Simulation summary

Compound & Space group & Theory & Least direct gap by evGW0 [eV] & experimental value \\
\hline
Sr$_6$HfO$_8$ & Fm-3m & evGW0 from r2SCAN & 6.10 & - \\
Ga2AlN3 & Imm2 & evGW0 from r2SCAN & 4.37 & Ga2AlN3 (alloy, P63mc): band gap = 4.09 eV (film, photoluminescence peak) \\
orthorhombic SiSe$_2$ & - & evGW0 from r2SCAN & 3.64 & - \\
LiNO3 & R-3c & evGW0 from r2SCAN & 8.41 & - \\
Li$_2$S$_2$O$_7$ & Pnma & evGW0 from r2SCAN & 10.48 & - \\
Na$_3$SbO$_4$ & P2/c & evGW0 from r2SCAN & 5.64 & - \\
CsK$_2$Au$_3$Sb$_2$ & R-3m & evGW0 from r2SCAN & 1.82 & - \\
SiClF$_3$ & P2$_1$ & evGW0 from r2SCAN & 11.50 & - \\
Ba$_2$ZnSe$_3$ & Pnma & evGW0 from r2SCAN & 3.36 & - \\
Sc2TiO5 & Cmc21 & evGW0 from r2SCAN & 6.07 & - \\